formula	symmetry	system	theory	remark	result	expt.
CrS2Sn	R-3m	spins 120° spiral	PBEsol	-	net moment 0.00 μB per atom	-
ordered In0.5Ga0.5N	P3m1	-	PET-OMAD-S (machine-learned potential)	-	elastic constant C44 55.71 GPa; Poisson's ratio (Hill average) 0.304; Vickers hardness (empirical estimate) 10.16 GPa; longitudinal speed of sound in a polycrystal 6.033 km/s; transverse speed of sound in a polycrystal 3.200 km/s; elastic Debye temperature 447.9 K	-
inverse Heusler Fe2CoSi	F-43m	+3% biaxial strain in the (001) plane	vdW-DF2	-	net moment 1.25 μB per atom	unstrained Fe2CoSi (inverse Heusler Xa (Hg2CuTi type), F-43m): saturation moment per atom = 1.248 μB
CoMnV6	Cmmm	Cmmm order	r²SCAN	-	calculated band gap 0.00 eV	-
MgSiBi2	P4/mmm	-	MS-B86bl	-	volume 24.9 Å³ per atom	-
As2Cr3O8	P-1	-	PBEsol	not the ground state	volume 12.7 Å³ per atom	-
L12 In3U	-	-	HISS	not the ground state	volume 25.2 Å³ per atom	volume = 24.35 Å³/atom (diffraction)
CoNi4Pd6Pt	Amm2	-	PET-OMat-S (machine-learned potential)	without LO-TO splitting	top optical phonon 254 cm⁻¹	-
B2PbSnTi4	P2/m	-	MACE-MPA-0 (machine-learned potential)	-	lowest optical phonon at the zone centre (negative if imaginary) 52.31 cm⁻¹	-
Ni3Si2Y	P6/mmm	-	PBEsol	-	density of states within about 0.2 eV of the Fermi level 0.775 states/eV per atom	-
ordered Zn0.2Hg0.8Se0.2Te0.8	Imm2	-	Stillinger-Weber (force field)	-	volume 31.4 Å³ per atom	-
MoS8Sn2Zr	C2/m	-	MACE-MPA-0 (machine-learned potential)	-	bulk modulus 35 GPa	-
Co3NbRu4	Cmm2	at 1.5 GPa	r²SCAN	-	density of states within about 0.2 eV of the Fermi level 0.979 states/eV per atom; spin polarisation near the Fermi level -12.95 %; largest spin moment on one atom 1.437 μB	-
Ta4FeIr3	I4/mmm	-	r²SCAN	-	bulk modulus 280 GPa	-
Cu3Au-type Pt3Sn	-	-2% uniaxial strain along [111]	HSE12s	-	calculated band gap 0.00 eV	-
lanthanum zirconate	Fd-3m	-2% biaxial strain in the (001) plane	CHGNet 0.3.0 (machine-learned potential)	-	volume 14.4 Å³ per atom	unstrained La2Zr2O7 (Fd-3m): volume = 14.35 Å³/atom (diffraction)